How well do first-principles methods describe C5H4O3 (P21/c)?

Formation energy. Experiment gives -502.4 kJ/mol, or -0.4339 eV/atom (formation enthalpy, 298.15 K, static-bomb combustion calorimetry). Calculations give -0.457 eV/atom with r2SCAN+rVV10.

Volume. Experiment gives 9.97 Å³/atom (120 K, diffraction) and 10.32 Å³/atom (293 K, diffraction). Calculations give 9.862 Å³/atom with HSE06+D3, 9.42 Å³/atom with r2SCAN+rVV10, 9.584 Å³/atom with r2SCAN+D3(BJ), 9.604 Å³/atom with rVV10 and 9.645 Å³/atom with r2SCAN+D4.